Calculated properties

Formula & Space group & Case & Functional & Theoretical E$_g$^dir [eV] & observed \\
\hline
GeC & R-3m & -1.5% biaxial strain in the (0001) plane & HSE12s & 2.994 & - \\
ZnKP & P$\bar{6}$m2, #187 & - & HSE06 hybrid DFT & 1.646 & - \\
In$_2$Sb$_2$S$_3$Se$_3$ & R3m, #160 & biaxial ε$_∥$ = +1%, (0001) plane & TASK & 1.574 & - \\
Ga$_3$PAs$_2$ & P3m1, #156 & +1.5% strain applied along the [0001] axis & HSE06 hybrid DFT & 1.595 & - \\
W2SeS2Te & Cm & +0.5% uniaxial strain along [001] & rVV10 & 0.588 & - \\
Nowotny–Juza lithium zinc nitride & - & - & DFT (PBEsol) & 0.710 & band gap = 1.98 eV (photoacoustic spectroscopy) \\
Hf3TiO8 & Immm & on the lattice of Hf3SiO8 & DD-r2SCANH & 5.182 & - \\
CdZnO2 & I-42d & - & B1WC & 1.222 & - \\
ordered Mg$_{0.2}$Zn$_{0.8}$O & I4/mmm, #139 & - & GW (G₀W₀@r2SCAN) & 4.161 & Mg0.2Zn0.8O (alloy, Fm-3m): smallest direct gap = 4.73 eV (film, abstract says band gap) \\
cristobalite-type boron arsenate & I$\bar{4}$, #82 & - & evGW0@r2SCAN & 8.833 & - \\
CdBeRb$_2$As$_2$ & P$\bar{4}$m2, #115 & - & MS2 & 0.770 & - \\
AlB$_3$N$_4$ & P$\bar{4}$m2, #115 & +3% strain applied along the [110] axis & evGW0@r2SCAN & 5.012 & - \\
Hg$_2$MgTeSSe & P2$_1$, #4 & - & HSE12 & 1.564 & - \\
InSc$_2$N$_3$ & I4/mmm, #139 & biaxial ε$_∥$ = +2.25%, (001) plane & DFT-LDA & 0.445 & - \\
ordered In$_{0.25}$Al$_{0.75}$N & P3m1, #156 & uniaxially strained by +3% along [0001], zero transverse strain & HSE06 hybrid DFT & 2.267 & - \\
Pb$_2$TlKBr$_6$ & R3, #146 & - & DFT (PBEsol) & 2.373 & - \\